Simulation summary

Task: estimate the PBE+U result for Fe$_{9}$Ni$_{3}$O$_{16}$ [#25].
Answer: lattice constant a 6.061 Å, lattice parameter b 6.092 Å and c 8.445 Å

Task: estimate the PBE+D3(BJ) result for ZrCl$_{4}$ [#13] (-1% uniaxial strain along [100]) (remark: doubtful).
Answer: conduction-band effective mass 3.17 mₑ

Q: What does PBE+U give for GdOs2AlC [Cmcm]?
A: The maximum site-projected spin moment is 6.900 μB.

Q: What does PET-OMat-S (machine-learned potential) give for LuOs2Si2 [I4/mmm] (-3% biaxial strain in the (100) plane)?
A: The energy difference ΔE with respect to the unstrained lattice is 33.25 meV atom⁻¹ and the average in-plane normal stress (+ tensile, − compressive) is -11.25 GPa.

Task: estimate the DFT (PBE) result for SnGe$_{5}$Se$_{2}$Te$_{4}$ [#8] (+2% uniaxial strain along [001], other dimensions held).
Answer: calculated energy band gap 0.4 eV

Task: estimate the DFT (PBEsol) result for a 2D form of InGaSe$_{2}$ (+2% biaxial strain in its plane).
Answer: calculated smallest direct gap 1.398 eV

Q: What does DFT (PBEsol) give for TiNiGe2 [Pmn21]?
A: The lattice constant a is 3.872 Å, the lattice parameter b is 5.763 Å, the c is 5.131 Å, the mass density is 7.304 g cm⁻³, the average nearest-neighbor distance ⟨d$_{NN}$⟩ is 2.443 Å and the shortest Ti–neighbor distance in the first coordination shell is 2.548 Å.

In the lab, Mn3ZnN (Pm-3m) shows an ordered moment of 1 μB (cubic, for Mn, 4.2 K, Mn II site).
Q: What does DFT (PBEsol) give for Mn$_{3}$ZnN [#221]?
A: The density of electronic states g(E) within roughly 0.2 eV on either side of the Fermi level is 0.789 states/eV per atom, the electron spin polarization in an energy window around E$_{F}$ is -16.52 % and the maximum site-projected spin moment is 1.295 μB.

Q: What does GFN1-xTB (tight binding) give for In$_{2}$PAs [#115]?
A: The V/N is 27 Å^3/atom.

Q: What does HSEsol give for a 2D form of MgFeClBr$_{3}$ (+4% uniaxial strain in its plane, at right angles to a shortest lattice vector)?
A: The maximum site-projected spin moment is 3.621 μB.

In the lab, unstrained ZrO2 (P21/c) shows a volume of 11.88 Å³/atom (diffraction).
Task: estimate the DFT (PBEsol) result for monoclinic ZrO$_{2}$ (+0.8% biaxial strain in the (010) plane).
Answer: V/N 12 Å^3/atom

Task: estimate the optB88-vdW result for WVS3Se [P3m1].
Answer: magnetization M 0.1 μ_B/atom